We ran DFT (PBEsol) on a 2D form of ordered W0.5Mo0.5Se2 and found that its ionization energy is 5.24 eV. We ran DFT (PBE) on a W_{Mo} (q = 0) center in hexagonal W2MoN3 [P-6m2, No. 187] (24 atoms per supercell) and found that its density of states within about 0.4 eV of the Fermi level is 0.472 states/eV per atom. We ran PET-OMat-S (machine-learned potential) on the (1 0 0) surface of orthorhombic RuNi2Al3 [Cmmm, No. 65] (6.1 Å thick film) and found that its surface energy is 1.83 J/m2. We ran PET-OMAD-S (machine-learned potential) on monoclinic In2Al2AsSb3 [Pm, No. 6] and found that its bulk modulus is 49 GPa. When GaAl2As3 [Imm2] is calculated with DFT (PBE), the shear modulus (Hill average) is 40.13 GPa and the Young's modulus (Hill average) is 99.89 GPa. We ran DFT (PBEsol) on a N_{Li} (q = 0) center in rhombohedral LiNO3 [R-3c, No. 167] (supercell size: 40 atoms, reference: pure elements) and found that its formation energy is 10.34 eV. We ran MACE-MPA-0 (machine-learned potential) on the (1 1 0) surface of CsCl-type CsI (13.2 Å thick film) and found that its surface energy is 0.14 J/m2. When the (001) surface of Nb5CN4 [I4/m] (8.8 Å film) is calculated with r2SCAN meta-GGA, the work function is 3.25 eV. When the (11-20) surface of hexagonal antiperovskite Ba3NSb [P63/mmc] (15.2 Å film) is calculated with DFT (PBE), the mean distance to the nearest neighbour is 2.842 Å, the distance between the film's outermost nuclei is 14.51 Å and the shortest distance between two atoms is 2.540 Å. We ran RPBE on Cd4Mg3ZnTe8 [I-4m2] and found that its formation energy is -0.62 eV/atom. In the lab, In2O3 (Ia-3) shows an electron affinity of 4.5 eV. When the (0 1 0) surface of Rh2O3(II)-type In2O3 (5.5 Å thick film) is calculated with DFT (PBEsol), the electron affinity is 5.67 eV. Measurements on SiO2 (C2221) find a volume of 15.08 Å³/atom (diffraction). When orthorhombic tridymite (SiO2) [C2221, No. 20] is calculated with DFT (PBEsol), the volume is 15.2 Å³/atom. When the (110) surface of VFe [Pm-3m] (8.0 Å film) is calculated with DFT-LDA, the work function is 4.76 eV. In the lab, WC (P-6m2) shows a = 2.906, c = 2.839 Å (α, hexagonal). We ran DFT (PBE) on delta-WC and found that its lattice constant a is 2.920 Å and its lattice constant c is 2.846 Å. When a Ta_{Ti} center in monoclinic TiSiO4 [C2, No. 5] (on 1 of 6 sublattice sites) is calculated with optB88-vdW (remark: doubtful), the net spin moment of the cell is 0.089 μB and the largest spin moment on one atom is 0.018 μB. In the lab, In0.5Ga0.5P (phase not stated) shows a band gap of 1.83 eV (p-type). We ran DFT (PBEsol) on CuAu-type In0.5Ga0.5P and found that its calculated band gap is 0.91 eV. We ran DFT (PBEsol) on the (0 1 0) surface of monoclinic BiSbTe4 [C2/m, No. 12] (6.9 Å thick film) and found that its surface energy is 0.35 J/m2. We ran DFT (PBEsol) on triclinic Y2TaNbO8 [P-1, No. 2] and found that its mean distance from Ta to its 6 nearest neighbours is 1.998 Å. We ran DFT (PBEsol) on a 2D form of TaVNb2S8 and found that its work function is 5.46 eV. We ran HSE06@PBE on monoclinic BiSb3SeTe5 [Cm, No. 8] (remark: doubtful: the step to a band edge, which was taken from another method's bands, may not hold here) and found that its calculated band gap is 0.00 eV. When tetragonal ordered Zn0.5Cd0.5Te [P-4m2, No. 115] is calculated with rSCAN, the calculated band gap is 1.54 eV. When the (1 0 0) surface of orthorhombic Ca3GaAl2Sb [Imm2, No. 44] (8.6 Å thick film) is calculated with r2SCAN+D3(BJ)-ATM, the work function is 3.60 eV. When a Mg_{Si} center (site 5 of 9) in trigonal ordered Ge0.25Si0.75 [P3m1, No. 156] (on 1 of 27 sublattice sites) is calculated with DFT (PBE) (remark: doubtful: the moment doesn't fit the electron count, so bands are partly filled on this k-mesh), the net spin moment of the cell is 0.875 μB and the largest spin moment on one atom is 0.053 μB. We ran DFT (PBE) on the (11-20) surface of w-BN (11.5 Å thick film) and found that its ionization energy is 6.70 eV. We ran DFT (PBEsol) on the (010) surface of NaCoO2 [Pmmn] (6.5 Å film) and found that its net magnetic moment is 0.50 μB/atom. We ran PBE+D3(BJ) on a 2D form of rhombohedral WSSe [R3m, No. 160] (2 ML) (remark: doubtful) and found that its ionization energy is 5.60 eV. When a V_{O} (q = 0) center (site 1 of 6) in triclinic SnSiGeO6 [P1, No. 1] (27 atoms per supercell) is calculated with PBE+D3(BJ), the calculated widest gap near the Fermi level is 2.950 eV and the calculated gap between filled and empty levels is 2.950 eV. When orthorhombic In2AlP2As [Imm2, No. 44] is calculated with HSE06 hybrid DFT, the calculated smallest direct gap is 1.680 eV. We ran DFT-LDA on a V_{Mo} (q = 0) center (site 2 of 4) in monoclinic ordered MoSe1.75Te0.25 [Pm, No. 6] (supercell size: 24 atoms, reference: pure elements) (remark: doubtful: it includes the strain energy of another functional's geometry) and found that its formation energy is 4.83 eV. When a Sb_{Ge} center in monoclinic GeSi6C [Pm, No. 6] (on 1 of 4 sublattice sites) is calculated with DFT (PBEsol), the lattice constant a is 6.062 Å, the lattice constant b is 3.666 Å, the lattice constant c is 6.429 Å, the mean distance from the doped site to its nearest neighbour is 2.224 Å and the change in volume per atom is 1.584 %. As measured, bulk Sc2O3 (cubic, Ia-3) has a band gap of 6.0 eV. We ran DFT (PBEsol) on the (0001) surface of Sc2O3 [P-3m1] (11.1 Å film) and found that its calculated smallest direct gap is 4.011 eV. We ran MACE-MPA-0 (machine-learned potential) on orthorhombic VPtNi [Imm2, No. 44] (remark: without LO-TO splitting) and found that its highest zone-center phonon frequency is 220 cm-1.